- Y3LuB4 (Cm): PBEsol volume 17 Å^3/atom
- Hg₂Zn₃STe₄ (R3m): PBEsol volume 29 Å^3/atom
- ZrNbCB (P4/mmm): PBEsol volume 12 Å^3/atom
- ScSbS₃ (R3c): r2SCAN volume 25 Å^3/atom
- BaCaAu2P2 (C2/m): HSE06 volume 23 Å^3/atom
- Sc₃N₂ (P3̄m1): r²SCAN+SOC volume 14 Å^3/atom
- tungsten diselenide (R3̄m): r²SCAN+rVV10 volume 20 Å^3/atom; vs observed: WSe2 (P63/mmc): volume 20.26 Å³/atom (diffraction)
- BaSrPtI (P2₁/m): HSE06 volume 36 Å^3/atom
- ScBa2TaO6 (Amm2): PET-MAD-S 1.6+D3(BJ) (machine-learned potential) volume 14 Å^3/atom
- Sr2CdI6 (P-31m), at 1.5 GPa: rev-vdW-DF2 volume 40 Å^3/atom
- CaYSbS (R3m): LDA volume 25 Å^3/atom
- InAl₂NAs₂ (P3m1), +1.5% biaxial strain in the (0001) plane: PET-OMAD-S (machine-learned potential) volume 21 Å^3/atom
- Sn₂GeSi₅ (Pmm2): PBEsol volume 24 Å^3/atom
- RuLiZn₂ (P4/mmm): MACE-MPA-0 (machine-learned potential) volume 14 Å^3/atom
- Co₃TlAl₂ (P4/mmm): PET-OMat-S (machine-learned potential) volume 13 Å^3/atom
- ZrPtNi₄ (F4̄3m), at 7.5 GPa: N12 volume 12 Å^3/atom
- K₂CaH₃F (Immm), -1% biaxial strain in the (001) plane: PBEsol+D4 volume 18 Å^3/atom
- γ-yttrium disilicate (P2₁/c): PBEsol volume 13 Å^3/atom; vs observed: Y2Si2O7 (C2/m): volume 12.91 Å³/atom (100 K, diffraction)
- PdIn2 (I4/mcm): MACE-MPA-0 (machine-learned potential) volume 21 Å^3/atom
- niobium monoxide (Pm3̄m): LAK volume 13 Å^3/atom; vs observed: volume 12.44 Å³/atom (diffraction)
- Au₂Al₂Se₃Te (C2): PBEsol volume 25 Å^3/atom
- Ba₂Ac₂O₄IBr (Amm2): PBEsol volume 25 Å^3/atom
- Ti₂GeN (R3̄m): rVV10 volume 13 Å^3/atom
- NaIn3P2Se2 (P-4m2): r2SCAN volume 28 Å^3/atom
- Zr2WMo3 (R-3m): PBEsol volume 18 Å^3/atom
- Hf₂ZrLiN (P4/mmm): HISS volume 17 Å^3/atom
- Cd₄Zn₂SeS₃Te₂ (C2): revPBE0 volume 27 Å^3/atom
- NiPtBi₂ (P3̄m1): r2SCAN volume 21 Å^3/atom
- Mg₅GaSn (P4/mmm): LDA volume 22 Å^3/atom
- HfNbN (Cmmm): r2SCAN volume 14 Å^3/atom
- MgZr₃N (Pmmm): MACE-MPA-0 (machine-learned potential) volume 19 Å^3/atom
- Ti₄AlAg₃ (I4/mmm): PET-OMAD-S (machine-learned potential) volume 16 Å^3/atom